formula & symmetry & method & volume [Å³/atom] & measured \\
\hline
tetragonal stannous oxide & - & r2SCAN+D3(BJ) & 17 & volume 17.46 Å³/atom (diffraction) \\
ScTiPd3Au4 & Cm & PET-MAD-S 1.6 (machine-learned potential) & 16 & - \\